First-principles data

r²SCAN predicts that Sc6FeSb2 (P-62m, No. 189) has a formation energy of -0.61 eV atom⁻¹.

HSE06 predicts that double perovskite Ba2ScTaO6 has a formation energy of -3.32 eV atom⁻¹.

r²SCAN gives Na2Ca3Cl8 (R-3m, No. 166) a formation energy of -2.52 eV atom⁻¹.

In experiments on EuO (Fm-3m), the formation enthalpy is -607.1 kJ/mol (powder, 298 K, solution microcalorimetry in HCl). r2SCAN+rVV10 predicts that EuO (Fm-3m, No. 225) has a formation energy of -3.12 eV atom⁻¹.

r²SCAN predicts that Ca2CrNbO6 (P2_1/c, No. 14) has a formation energy of -3.08 eV atom⁻¹.

r²SCAN gives YIr3B2 (P6/mmm, No. 191) a formation energy of -0.76 eV atom⁻¹.

r²SCAN gives Sc4Pd3In (Im-3m) a formation energy of -0.76 eV atom⁻¹.

r2SCAN+rVV10 gives Ba3W2O9 (R-3c, No. 167) a formation energy of -2.98 eV atom⁻¹.

r2SCAN+rVV10 gives Mg2Cd2Te3S (C2, No. 5) a formation energy of -0.86 eV atom⁻¹.

r²SCAN gives Fe5Al (C2/m, No. 12) a formation energy of -0.10 eV atom⁻¹.

r2SCAN+rVV10 gives NaHg2O2I (P6_222, No. 180) a formation energy of -0.84 eV atom⁻¹.

r2SCAN+rVV10 gives SrBi2 (Cmcm, No. 63) a formation energy of -0.72 eV atom⁻¹.

r2SCAN+rVV10 predicts that TaMoTe4 (Pmn2_1, No. 31) has a formation energy of -0.36 eV atom⁻¹.

r²SCAN gives ThMg16Al12 (I-43m, No. 217) a formation energy of -0.06 eV atom⁻¹.

Measurements on Ni3(AsO4)2 (phase not stated) find a formation enthalpy of -1849.3 kJ/mol (298.15 K). r²SCAN gives orthorhombic Ni3(AsO4)2 a formation energy of -1.32 eV atom⁻¹.

r²SCAN gives ZrCo4Al (F-43m, No. 216) a formation energy of -0.26 eV atom⁻¹.